DFT results

Task: estimate the PBE result for a sheet of HfSnSe2S2 (-0.8% uniaxial strain in its plane, at right angles to a shortest lattice vector).
Answer: lattice constant a 3.725 Å, lattice constant b 6.556 Å, mean distance to the nearest neighbour 2.587 Å, height between the outermost atoms 3.100 Å, shortest distance from Hf to its first shell of neighbours 2.503 Å and longest distance from Hf to its first shell of neighbours 2.768 Å

Q: What does r²SCAN give for Rb2HgF4 in I4/mmm (at 0.5 GPa)?
A: The lattice constant a is 4.567 Å, the lattice constant c is 13.73 Å, the density is 5.192 g/cm³, the mean distance to the nearest neighbour is 2.383 Å, the shortest distance from Hg to its first shell of neighbours is 2.256 Å and the longest distance from Hg to its first shell of neighbours is 2.283 Å.
As measured, Rb2HgF4 (I4/mmm) at ambient pressure has a = 4.556 Å (single crystal, single-crystal diffraction).

Task: estimate the PBE result for Pt2FeCuF12 in P-1, no. 2.
Answer: lattice constant a 5.253 Å, lattice constant b 5.527 Å, lattice constant c 9.100 Å, density 5.545 g/cm³ and mean distance to the nearest neighbour 1.974 Å

Task: estimate the PBE result for NiCoGeSi in P2_1/m, no. 11 (+2.25% uniaxial strain along [001]).
Answer: lattice constant a 5.242 Å, lattice constant b 3.250 Å, lattice constant c 6.056 Å, density 7.029 g/cm³, mean distance to the nearest neighbour 2.312 Å and shortest distance from Si to its first shell of neighbours 2.265 Å